| crystal | space group | case | functional | remark | result | experimental value |
|---|---|---|---|---|---|---|
| In2WO6 | #136 | -1% biaxial strain in the (001) plane | HSE06+D3(BJ)-ATM | - | computed band gap 2.94 eV | - |
| MnFe3B4 | #6 | - | WC | - | computed band gap 0.00 eV | - |
| V3AlC2 | #194 | - | LDA | - | D(E) averaged from about 0.4 eV below to about 0.4 eV above E_F 0.505 states/eV per atom | - |
| InGa2Al3As6 | Pm | - | r2SCAN | without LO-TO splitting | highest Γ-point phonon frequency 371 cm-1 | - |
| LaTaO4 | #115 | on the lattice of YTaO4 | r2SCAN | - | hole conductivity effective mass (directional harmonic mean) 1.129 m₀ | - |
| Ti4Ni4GeSi3 | Pm | at 8 GPa | PBE | - | D(E) averaged from about 0.4 eV below to about 0.4 eV above E_F 0.499 states/eV per atom | - |
| MoRh5 | #8 | - | LDA | - | atomic volume 13.5 Å3/atom | - |
| In2GaAlN4 | #156 | - | SCAN | - | computed lowest direct band-gap energy E_dir 0.830 eV | - |
| ordered AlSe0.5S0.5 | - | nanosheet, +2% biaxial strain in its plane | LDA | - | CBM depth below vacuum 4.12 eV | - |
| ScLuAl2O6 | #121 | - | r2SCAN | - | hole conductivity effective mass (directional harmonic mean) 1.176 m₀ | - |
| Ba3HfSn2O9 | #123 | - | PBE | doubtful | hole conductivity effective mass (directional harmonic mean) 1.852 m₀ | - |
| ordered PbS0.2Se0.8 | #139 | - | PBEsol | without LO-TO splitting | highest Γ-point phonon frequency 184 cm-1 | - |
| Pd3Ga2Sn2 | Cm | - | SevenNet-l3i5 (machine-learned potential) | - | heat of formation -0.47 eV/atom | - |
| Zn3CTe | Pmmm | at 16 GPa | LDA | - | unit-cell parameter a 3.146 Å; unit-cell parameter b 3.718 Å; lattice parameter c 6.138 Å; mass density 7.766 g/cm³; ⟨d_NN⟩ 2.071 Å; shortest Te nearest-neighbour distance 2.577 Å | - |
| cristobalite-type BPO4 | I-4 | -1.6% biaxial strain in the (001) plane | PBEsol | doubtful | hole conductivity effective mass (directional harmonic mean) 3.701 m₀ | - |
| IrAl2 | #123 | - | rev-vdW-DF2 | - | D(E) averaged from about 0.2 eV below to about 0.2 eV above E_F 0.305 states/eV per atom; mean Fermi velocity ⟨v_F⟩ 8.935 10⁵ m/s | - |
| As2Sb2SeTe5 | #8 | - | LDA | - | atomic volume 28.5 Å3/atom | - |
| GaAl6As7 | #119 | - | PBEsol | doubtful | electron effective mass 0.33 m₀ | - |
| ordered Ge0.25Si0.75O2 | #65 | +1.5% biaxial strain in the (010) plane | PET-MAD-S 1.6 (machine-learned potential) | - | elastic strain energy 8.928 meV per atom; mean in-plane normal stress in the tension-positive convention 11.34 GPa | - |
| moschelite (HgI) | I4/mmm | - | rev-vdW-DF2 | - | computed band gap 1.24 eV | band gap = 2.37 eV (at 300 K, by optical absorption, on a single crystal) |
| Mg7MnAs4 | #111 | at 1 GPa | PBE | - | D(E) averaged from about 0.4 eV below to about 0.4 eV above E_F 0.496 states/eV per atom; near-E_F spin polarization -28.35 %; largest local spin magnetic moment μ_spin 3.300 μ_B | - |
| Hf2SSe3 | P3m1 | - | B3LYP | - | computed band gap 1.57 eV | Hf2SSe3 (alloy, P-3m1): band gap = 1.35 eV (300 K, optical absorption edge) |
| AlBAs2 | - | sheet | PBEsol | - | VBM depth below vacuum 5.15 eV | - |
| Fe5Co4Mn | P4/mmm | - | PBE | doubtful | D(E) averaged from about 0.2 eV below to about 0.2 eV above E_F 0.802 states/eV per atom | - |